Simulation summary

HISS gives Pt4LaCa in Immm a computed band gap of 0.00 eV.
SevenNet-0 (machine-learned potential) gives La2CN2O2 in P-3m1 a second-order elastic constant C44 of 8.51 GPa and a VRH Poisson's ratio of 0.405.
DFT-LDA predicts that Ni4Co4RuCu in P2/m (remark: doubtful: it includes the strain energy of another functional's geometry) has an enthalpy of formation of 0.12 eV per atom.
DFT (r2SCAN) gives MgHfIrAl in F-43m a hole effective mass mh* harmonically averaged over directions of 0.613 m₀.
MACE-MPA-0+D3(BJ) (machine-learned potential) gives indium(II) telluride in C2/m an atomic volume of 34.5 Å3/atom. In the lab, InTe (Fm-3m) shows a volume of 29.22 Å³/atom (diffraction).
DSH predicts that Rb2SrCd2S4 in C2/m has a computed band gap of 3.71 eV.
DFT (PBEsol) gives AlZn2YSi in Imm2 an electron-phonon resistivity at 300 K of 32.2 μΩ-cm.
r2SCAN+D3(BJ)-ATM gives chalcopyrite LISe in I-42d a wavenumber of the lowest-lying optical phonon at the Brillouin zone centre (negative if imaginary) of 63.91 cm^-1, an average high-frequency dielectric constant of 5.364, a directionally averaged long-wavelength refractive index of 2.316 and a birefringence (ne − no) of 0.071. Experiment gives LiInSe2 (Pna21) a refractive index of 2.3818 (single crystal, at 650 nm, least principal value, as-grown crystal, n_X).